Computed values

When hexagonal TaTi$_{2}$C$_{2}$Si in P$\bar{6}$m2 is calculated with r²SCAN, the density of states within about 0.4 eV of the Fermi level is 0.354 states/eV per atom.
We ran Tersoff (force field) on rhombohedral ordered Ge$_{0.3}$Si$_{0.7}$ in R3m (biaxially strained by +1.6% in the (010) plane) and found that its volume is 21.2 Å³ per atom.
We ran PET-OMAD-S (machine-learned potential) on rock-salt LaAs (+1% [111] uniaxial strain, lateral dimensions fixed) and found that its lowest optical phonon at the zone centre (negative if imaginary) is 107.0 cm⁻¹.
We ran LDA on ZnV2O6 in C2 (at 10 GPa) and found that its calculated smallest direct gap is 2.092 eV. Experimentally, ZnV2O6 (C2/m) at ambient pressure has a smallest direct gap of 2.6 eV (powder, diffuse reflectance).